CsLi<sub>2</sub>Cl<sub>2</sub>I in P2<sub>1</sub>/m by HSE06 -> calculated smallest direct gap 5.808 eV
CsRbH<sub>4</sub>N<sub>2</sub> in Pm, in the CsKH<sub>4</sub>N<sub>2</sub> lattice by HSE12 -> calculated smallest direct gap 3.789 eV
Cu4ZrS4 in I-42m, +1.6% biaxial strain in the (110) plane by LDA -> calculated smallest direct gap 1.628 eV
Ca<sub>4</sub>Zn<sub>2</sub>SbAsBi<sub>2</sub> in Cm by optB88-vdW -> calculated smallest direct gap 0.279 eV
CaLaAsTe in R3m by LAK -> calculated smallest direct gap 1.826 eV
Ca<sub>2</sub>ZnF<sub>6</sub> in P-3m1 by HSE06 -> calculated smallest direct gap 7.722 eV
cinnabar-type mercury telluride by r2SCAN0 -> calculated smallest direct gap 2.253 eV [measured: HgTe (F-43m): band gap = 0 eV (a semimetal, at an unstated temperature)]
BaSbAsO6 in P312, at 8 GPa by HSE06 -> calculated smallest direct gap 5.599 eV
SrPtH<sub>4</sub> in Immm by HSE06 -> calculated smallest direct gap 2.930 eV
AuGaI<sub>4</sub> in I-4 by HSE06 -> calculated smallest direct gap 2.905 eV
ZnHfN<sub>2</sub> in R-3m by DD-r2SCANH -> calculated smallest direct gap 3.327 eV
orthorhombic perovskite lanthanum scandate, +1.6% (001) biaxial strain, out-of-plane dimension fixed by HSE06 -> calculated smallest direct gap 5.858 eV, energy relative to the unstrained cell 7.535 meV/atom, mean in-plane stress, positive in tension 5.498 GPa [measured: unstrained LaScO3 (Pnma): band gap = 6.0 eV (onset of optical conductivity)]